DFT results

1. tetragonal Cu2 Mg1 Te4 Ti1 [I-4, tetragonal]: HSE06 crystal density 5.099 g/cm^3, average nearest-neighbor distance ⟨d_NN⟩ 2.633 Å, a 6.158 Å, unit-cell edge length c 12.19 Å, average distance from the Te site to its 4 nearest neighbors 2.659 Å
2. orthorhombic Cu2 Pb1 Se2 Te1 [Imm2, orthorhombic]: r2SCAN crystal density 6.605 g/cm^3, average nearest-neighbor distance ⟨d_NN⟩ 2.482 Å, a 4.148 Å, b-axis lattice constant 12.72 Å, unit-cell edge length c 5.907 Å, average distance from the Pb site to its 4 nearest neighbors 2.868 Å
3. cubic TaC: r2SCAN crystal density 14.37 g/cm^3, average nearest-neighbor distance ⟨d_NN⟩ 2.234 Å, a 4.468 Å, average distance from the Ta site to its 6 nearest neighbors 2.234 Å; vs measured: density = 14.5 g/cm³ (cubic, 293 K), a = 4.456 Å
4. ScCrO4 [I41/amd], spins alternating (001) planes: r2SCAN crystal density 3.793 g/cm^3, average nearest-neighbor distance ⟨d_NN⟩ 1.776 Å
5. GaAlSb2 [R3m]: r2SCAN crystal density 4.834 g/cm^3, average nearest-neighbor distance ⟨d_NN⟩ 2.663 Å, a 4.358 Å, unit-cell edge length c 42.63 Å, average distance from the Sb site to its 4 nearest neighbors 2.667 Å
6. Mo3Co3Ni2 [Pmm2]: PBEsol crystal density 9.802 g/cm^3, average nearest-neighbor distance ⟨d_NN⟩ 2.351 Å, a 4.571 Å, b-axis lattice constant 4.706 Å, unit-cell edge length c 4.584 Å, average distance from the Ni site to its 12 nearest neighbors 2.583 Å
7. orthorhombic Rh1 Ti6 W5 [Immm, orthorhombic]: r2SCAN crystal density 11.54 g/cm^3, average nearest-neighbor distance ⟨d_NN⟩ 2.695 Å, a 4.469 Å, b-axis lattice constant 6.345 Å, unit-cell edge length c 13.28 Å, average distance from the Rh site to its 8 nearest neighbors 2.714 Å
8. orthorhombic B4 N5 Sc1 [Imm2, orthorhombic]: r2SCAN crystal density 3.640 g/cm^3, average nearest-neighbor distance ⟨d_NN⟩ 1.622 Å, a 2.673 Å, b-axis lattice constant 14.79 Å, unit-cell edge length c 3.651 Å, average distance from the Sc site to its 4 nearest neighbors 2.064 Å
9. orthorhombic Co8 Ge1 Si1 Y2 [Immm, orthorhombic]: r2SCAN crystal density 7.369 g/cm^3, average nearest-neighbor distance ⟨d_NN⟩ 2.488 Å, a 4.888 Å, b-axis lattice constant 7.911 Å, unit-cell edge length c 8.740 Å, average distance from the Co site to the atoms in its nearest-neighbour shell 2.576 Å
10. Cd5Mg3Se6Te2 [R3m]: r2SCAN crystal density 4.808 g/cm^3, average nearest-neighbor distance ⟨d_NN⟩ 2.653 Å, a 4.366 Å, unit-cell edge length c 85.60 Å, average distance from the Mg site to its 4 nearest neighbors 2.633 Å
11. foordite Nb2SnO6: r2SCAN crystal density 5.673 g/cm^3, average nearest-neighbor distance ⟨d_NN⟩ 1.911 Å, a 17.18 Å, b-axis lattice constant 4.889 Å, unit-cell edge length c 5.586 Å, angle between the a and c axes of the conventional cell 91.40 deg; vs measured: Nb2SnO6 (C2/c): a = 17.12 Å (film, 20 nm, X-ray diffraction, on the paper's own axes)
12. monoclinic S4 Sb1 Sc3 Te2 [Cm, monoclinic]: HSE06 crystal density 3.147 g/cm^3, average nearest-neighbor distance ⟨d_NN⟩ 2.520 Å, a 13.01 Å, b-axis lattice constant 7.579 Å, unit-cell edge length c 8.422 Å, angle between the a and c axes of the conventional cell 125.6 deg